In experiments on MnFe2Si (Fm-3m), the volume is 10.92 Å³/atom (diffraction). Calculations on MnFe2Si in Pm-3m with GGA-PBEsol (remark: not the ground state) yield a volume per atom of 10.5 Å³ per atom. Calculations on Mo2CrMn in Fm-3m with MACE-MPA-0 (machine-learned potential) yield a volume per atom of 13.5 Å³ per atom.